First-principles data

Compound; Symmetry; Case; experimental value; Method; Volume [Å³/atom]
ordered HgS₀.₅Te₀.₅; P3m1, No. 156; -0.5% (0001) biaxial strain; -; PET-OMat-S (machine-learned potential); 32
Pt2Si; I4/mmm; +2.4% biaxial strain in the (110) plane; unstrained Pt2Si (I4/mmm): volume 15.49 Å³/atom (diffraction); DFT (r2SCAN); 16
Ni₄MgGe; P6̄m2, No. 187; at 5 gigapascals; -; DFT (PBEsol); 11
rock-salt RbBr; Fm-3m; -; volume 40.65 Å³/atom (diffraction); DFT (r2SCAN); 42